| crystal | symmetry | functional | remark | formation enthalpy [eV per atom] | observed |
|---|---|---|---|---|---|
| C4H6N6S3 | C2/c | DFT-LDA | doubtful: it includes the strain energy of another functional's geometry | -0.1 | - |
| YZn2Al | P6_3/mmc, hexagonal | BLYP | - | -0.4 | - |
| Zr2BC | Cmcm | RPA@r2SCAN | - | -0.9 | - |
| ScFeC2 | P4/nmm | WC | - | -0.4 | - |
| FeCo3B2 | Fmm2, orthorhombic | SOGGA | doubtful: it includes the strain energy of another functional's geometry | -0.3 | - |
| MnFe8Pt2Ni | Pmm2, orthorhombic | r2SCAN meta-GGA | doubtful: it includes the strain energy of another functional's geometry | 0.0 | - |
| Ni2B3 | P6_3/mmc, hexagonal | r2SCAN+rVV10 | - | 0.0 | - |
| AgYPo2 | R-3m, rhombohedral | PET-MAD-S 1.6 (machine-learned potential) | - | -0.7 | - |
| Ni2CuAl | P2/m, monoclinic | DFT (PBEsol) | - | -0.3 | Ni2CuAl (alloy, Pm-3m): formation enthalpy -155.6 kJ/mol (high-temperature direct reaction calorimetry) |
| MoNi3 | Pmmm | RPA@r2SCAN | - | 0.0 | - |
| Rb2CsNbO4 | Ama2, orthorhombic | r2SCAN meta-GGA | - | -2.4 | - |
| CdHgZnSe3 | P3m1 | MACE-MPA-0 (machine-learned potential) | - | -0.5 | - |